DFT results

* monoclinic Rb3At2IBr3Cl3 (Cm): TASK (remark: doubtful) directionally averaged hole effective mass (harmonic mean) 1.430 m₀
* tetragonal Al5Rh4Ni (P4/m): MACE-MPA-0 (machine-learned potential) lowest q = 0 optical phonon frequency ν_opt (minus sign if imaginary) 119.6 cm^-1
* SrAu2As2 (I4/mmm), on the lattice of SrPd2As2: r2SCAN ⟨d_NN⟩ 2.660 Å, mean distance between the gold site and the 4 closest atoms 2.598 Å
* orthorhombic SnCu2Ag (Ama2): PBEsol (remark: without LO-TO splitting) maximum zone-center phonon frequency (no LO-TO splitting) 201 cm^-1
* cubic GaRe3 (Fm-3m): HSE06 average DOS within approximately ±0.2 eV of the Fermi level 0.704 states/eV per atom, Voigt–Reuss–Hill shear modulus 91.03 GPa, Hill-averaged Young's modulus 250.1 GPa, elastic constant C11 401.6 GPa, elastic constant C12 294.6 GPa, elastic constant C44 129.9 GPa
* monoclinic ordered InTa0.5Nb0.5O4 (P2): MACE-MPA-0 (machine-learned potential) volume per atom 12.6 Å³ per atom
* monoclinic ordered Na0.5Li0.5AuF4 (C2/m): PBE0 lowest q = 0 optical phonon frequency ν_opt (minus sign if imaginary) -77.00 cm^-1
* LiYTe2 (P3m1): r2SCAN volume per atom 31.5 Å³ per atom
* rhombohedral In3Te4 (R-3m), -1.5% uniaxial strain parallel to [1-100]: r2SCAN+D3(BJ) a-axis lattice constant 4.226 Å, c-axis lattice parameter 41.50 Å, calculated density 6.569 g cm⁻³, ⟨d_NN⟩ 2.916 Å, shortest In–neighbor distance in the first coordination shell 2.851 Å, largest In–ligand distance in the first coordination shell 3.228 Å; vs observed: unstrained In3Te4 (hR7, R-3m): a = 4.27, c = 40.9 Å
* orthorhombic Sr2GeO4 (Ama2), -3% (010) biaxial strain: r2SCAN+D3(BJ) direction-averaged optical dielectric constant 3.180, orientationally averaged refractive index in the long-wavelength limit 1.783
* ZrMoS3Te (P3m1): vdW-DF2 computed band-gap energy 0.00 eV
* tetragonal SnZr2AsTe2 (P-4m2): r2SCAN+D3(BJ) ΔE_f -0.90 eV per atom
* Pd2AlGa (P4/mmm): PET-OMat-S (machine-learned potential) elastic constant C44 59.41 GPa, Poisson's ratio (Voigt–Reuss–Hill average) 0.374, polycrystalline P-wave velocity 4.673 km s⁻¹, polycrystalline shear wave velocity 2.097 km s⁻¹, Θ_D (elastic) 286.7 K
* hexagonal Zn2HgS3 (P63mc): DD-PBE0 computed minimum direct energy gap 1.784 eV
* orthorhombic InLaSe2 (Amm2): r2SCAN volume per atom 26.6 Å³ per atom
* Pb2Sn4Te3Se3 (C2/m): PET-OMAD-S (machine-learned potential) ΔE_f -0.38 eV per atom
* tetragonal SnAlAgS4 (I-4), +1.6% (001) biaxial strain: HSE06+BSE refractive index at λ = 589 nm from the Bethe–Salpeter equation 2.686
* VFeIrPt (Pmmm): LDA (VWN) (remark: doubtful) average DOS within approximately ±0.2 eV of the Fermi level 0.907 states/eV per atom, avg. Fermi velocity v_F 2.840 10⁵ m/s, spin polarization near the Fermi level -28.28 %, maximum local spin moment 1.936 Bohr magnetons
* AgAlCl4 (I-4): r2SCAN volume per atom 28.2 Å³ per atom
* MgNi2Si2 (I4/mmm): PBEsol+DMFT highest long-lived on-site d-electron moment in the paramagnetic (PM) phase 0.050 Bohr magnetons, maximum equal-time d-shell moment 0.954 Bohr magnetons, quasiparticle mass enhancement 1.135
* triclinic FeN4 (P-1), -3% (001) biaxial strain: PBEsol volume per atom 7.0 Å³ per atom
* tetragonal CoTa2 (I4/mcm), +1% (110) biaxial strain: r2SCAN strain perpendicular to the (110) plane -1.134 %
* hexagonal GaAs (P63/mmc): PBEsol (remark: without LO-TO splitting) maximum zone-center phonon frequency (no LO-TO splitting) 159 cm^-1; vs observed: GaAs (F-43m): highest zone-centre phonon = 269 cm⁻¹ (far-infrared ellipsometry)
* orthorhombic WGeSi (F222): r2SCAN ΔE_f 0.09 eV per atom
* orthorhombic GeSi2 (Imma), -3% (001) biaxial strain, out-of-plane dimension fixed: GFN1-xTB (tight binding) elastic strain energy 25.83 meV/atom, mean in-plane normal stress in the tension-positive convention -6.550 GPa
* cubic GaPdTiLi (F-43m): PBEsol lowest q = 0 optical phonon frequency ν_opt (minus sign if imaginary) 186.3 cm^-1, direction-averaged optical dielectric constant 23.17, direction-averaged lattice contribution to the thermal conductivity at 300 K 16.26 W/m·K, mean κ_lat of the monoisotopic crystal at T = 300 K 17.21 W/m·K, orientationally averaged refractive index in the long-wavelength limit 4.814, birefringence n_∥ − n_⊥ relative to the optic axis 0.000
* Ti2Mo2Se5Te3 (P3m1), +3% biaxial strain in the (0001) plane: r2SCAN+rVV10 (remark: without LO-TO splitting) maximum zone-center phonon frequency (no LO-TO splitting) 318 cm^-1
* FeSi2 (P4/mmm): HSE06 volume per atom 12.0 Å³ per atom; vs observed: volume = 12.88 Å³/atom (diffraction)
* tetragonal NbSr2O4 (I4/mmm): PBEsol (remark: without LO-TO splitting) maximum zone-center phonon frequency (no LO-TO splitting) 635 cm^-1
* Pb4HgZnTe6 (P3m1): B3LYP volume per atom 44.3 Å³ per atom
* rhombohedral ordered Sc0.5In0.5N (R3m), +1.5% uniaxial strain parallel to [0001]: PET-MAD-S 1.6+D3(BJ) (machine-learned potential) volume per atom 15.0 Å³ per atom
* tetragonal Pd2YMg (P4/mmm): PET-OMat-S (machine-learned potential) (remark: without LO-TO splitting) maximum zone-center phonon frequency (no LO-TO splitting) 260 cm^-1